GaAlBi₂ (space group P4̄m2, No. 115)
functional: PET-OMAD-S (machine-learned potential)
polycrystalline shear modulus in the Voigt-Reuss-Hill approximation: 19.53 GPa
Young's modulus (Voigt–Reuss–Hill average): 50.63 GPa
elastic tensor component C11: 71.25 GPa
elastic tensor component C12: 20.34 GPa
elastic tensor component C13: 32.82 GPa
elastic tensor component C33: 57.97 GPa

L10 CoPt
functional: EAM (force field)
remark: without LO-TO splitting
top zone-centre optical mode: 245 1/cm

NiAs-type molybdenum mononitride (space group P6₃/mmc, No. 194)
functional: PET-OMat-S (machine-learned potential)
cell volume per atom: 10.0 Å³/atom
measured: MoN (P63mc): volume 10.01 Å³/atom (diffraction)

dilead trioxide (Pb₂O₃) (space group Cmcm, No. 63), +2% axial strain along [100] at fixed cross-section
functional: DFT (PBEsol)
remark: doubtful
hole effective mass (harmonic mean over directions): 1.354 m_0

TaIrO₄ (space group P2₁/c, No. 14), 20 GPa
functional: r2SCAN+D3(BJ)-ATM
calculated band-gap energy: 0.54 eV

ScMnCo (space group Amm2, No. 38), (100) biaxial strain, ε = -2%
functional: DFT (PBE)
maximum first-shell Mn–neighbour separation r_max: 2.522 Å
(100) out-of-plane strain: 1.333 %

WMoTe₄, 2D sheet, in-plane εxx = εyy = +2.4%
functional: PBE+rVV10L
hole effective mass (harmonic mean over directions): 0.487 m_0

Sn₃PbGe₄Si₄ (space group Cm, No. 8), +0.5% [010] uniaxial strain
functional: rev-vdW-DF2
near-Fermi-level density of states (DOS, window half-width ≈ 0.4 eV): 0.065 states/eV per atom